First-principles data

Compound	Space group	Method	Remark	Result	experimental value
Heusler Co2FeGe	Fm-3m	revTPSS	-	magnetization M 1.44 μB/atom	saturation moment per atom = 1.43 μB (L2_1)
Zr2TaTe6	C2/m	vdW-DF3-opt2	-	crystallographic density Dx 7.34 g/cm3; E_compound − E_competing phases 27 meV/atom; density of states at the Fermi energy 0.45 per eV per atom	-
NdAl2Ge2(0001) slab	P-3m1	r2SCAN+rVV10	-	electron work function 4.28 eV	-
CdZn4Se5	I-4m2	r2SCAN	-	crystallographic density Dx 5.35 g/cm3; E_compound − E_competing phases 9 meV/atom; cohesive energy 2.78 eV per atom	-
Hf2CuSi2(112) slab	C2/m	r2SCAN	-	γ_surf 1.92 J/m2	-
Sr3Ni2Cu4P6	Immm	anisotropic Eliashberg theory in r2SCAN	-	r2SCAN superconducting critical temperature from the anisotropic Eliashberg equations with any spin–orbit coupling (SOC) correction applied 0.1 K	-
BaPtSn2	Cmcm	r2SCAN, with independent particles	-	imaginary part of the film's refractive index at 193 nm 2.01; film n at 193 nm 1.39	-
CuNi4Se8	F-43m	r2SCAN	-	V/N 19.2 Å³/atom	-
PaSc	P-6m2	r2SCAN+rVV10, at 300 K with vibrations	-	equilibrium volume at 300 K (r2SCAN + phonons) 23.97 Å³/atom	-
HgCdO2	C2/m	r2SCAN+rVV10	-	V/N 15.1 Å³/atom	volume = 15.04 Å³/atom (diffraction)
Mn3Nb6O11	P-3m1	HSE06	-	computed Eg (direct) 1.67 eV; computed Eg^SOC 1.27 eV	-
ZnWO4	P2/c	Boltzmann equation in r2SCAN	-	fractional contribution of intermode tunnelling to κph at T = 300 K from the phonon Boltzmann equation in r2SCAN 8.38 %; κL,max/κL,min (r2SCAN, 300 K) 2.47; minimum over directions of the r2SCAN lattice thermal conductivity (LTC) at 300 K 2.60 W m-1 K-1; mean fractional phonon linewidth ⟨Γ/ω⟩ at T = 300 K from r²SCAN 2.5 %; average lattice thermal conductivity at 300 K from the Boltzmann transport equation with r2SCAN 4.38 W m-1 K-1	thermal conductivity = 4.76 W/(m K) (along a, 300 K, steady-state longitudinal heat flow)
gamma-TeO2	P212121	r2SCAN	-	V/N 15.8 Å³/atom	volume = 15.23 Å³/atom (diffraction)
CaFe2O4	Pnma	r2SCAN+U	-	crystallographic density Dx 4.80 g/cm3; E_compound − E_competing phases -8 meV/atom	density = 4.68 g/cm³
Hg3BeTe4	I-42m	r2SCAN+rVV10	-	bulk elastic modulus 47 GPa	-
jacobsite (MnFe2O4)	-	r2SCAN	-	max. atomic moment 3.86 Bohr magnetons; saturation magnetic polarisation Js 0.77 T; magnetic energy difference ΔE = E_other − EFM (lowest-energy other order) -288 meV per magnetic atom	ordered moment = 4.6 μB (spinel, for Mn, 4.2 K, tetrahedral A site, neutron diffraction), saturation magnetisation = 0.515 T (spinel, 290 K)
ω-Hf(11-22) slab	-	r2SCAN	-	electron work function 3.79 eV	Hf (hcp, P63/mmc): work function = 3.9 eV (photoemission)
wurtzite AlN	-	r2SCAN	-	vertical energy gap from the conduction band edge to the next band up 2.65 eV; minimum VB1–VB2 splitting over states near the VBM 0.13 eV; lowest hole effective mass in any crystal direction 0.42 m_e; hole effective mass in the heaviest direction 3.67 m_e; magnitude of the exchange splitting of the valence band edge 0.00 eV; energy separation between the highest and second-highest valence bands at the VBM k-point 0.23 eV	-
Ba4Se3Br	I4/mmm	r2SCAN+rVV10	without scattering by electrons; metallic, and in good metals electrons carry most of the heat; the lattice part leaves out scattering by electrons, so may be too high	lattice thermal conductivity along the a axis at 300 K from the Boltzmann transport equation with r2SCAN 9.55 W m-1 K-1; component of the lattice thermal conductivity tensor along b at 300 K (DFT-r2SCAN, BTE) 9.55 W m-1 K-1; c-axis κ_lat at 300 K from first-principles Boltzmann transport (r²SCAN) 7.96 W m-1 K-1; isotropic average of the lattice thermal conductivity tensor at 300 K without isotopic disorder (phonon Boltzmann equation, r2SCAN meta-GGA) 9.15 W m-1 K-1; LTC in the direction of easiest heat flow at 300 K from the phonon Boltzmann equation at the r2SCAN level 9.55 W m-1 K-1	-
CdInSbTe	R3m	DD-r2SCANH with spin-orbit coupling	-	computed energy band gap 0.67 eV	-
NdPdI	P-3m1	Boltzmann equation in r2SCAN+rVV10	-	fractional contribution of intermode tunnelling to κph at T = 300 K from the phonon Boltzmann equation in r2SCAN 8.00 %; maximum-to-minimum directional phonon thermal conductivity ratio at 300 K from vdW-corrected r²SCAN 3.08; lattice thermal conductivity along the least conductive direction at 300 K (BTE, r2SCAN) 0.54 W m-1 K-1; mean phonon Γ/ω (r2SCAN+vdW, 300 K) 3.2 %; average lattice thermal conductivity at 300 K from the Boltzmann transport equation with r2SCAN 1.30 W m-1 K-1	-
CrSnSbO6	P42nm	r2SCAN+U	-	bulk elastic modulus 217 GPa	-
Cu2Ta2O7	P-1	r2SCAN+U	-	E_f -2.24 eV per atom	-
Lu2Pd3Ga(10-13) slab	P-3m1	r2SCAN	-	γ_surf 1.12 J/m2	-